Computed values

Au3CsS2 [P-3m1] by DFT (r2SCAN) => average volume per atom 30.0 Å3/atom [expt.: volume = 28.11 Å³/atom (diffraction)]
w-BN [P63mc] by PET-OMat-S (machine-learned potential) => average volume per atom 6.0 Å3/atom [expt.: BN (F-43m): volume = 5.91 Å³/atom (diffraction)]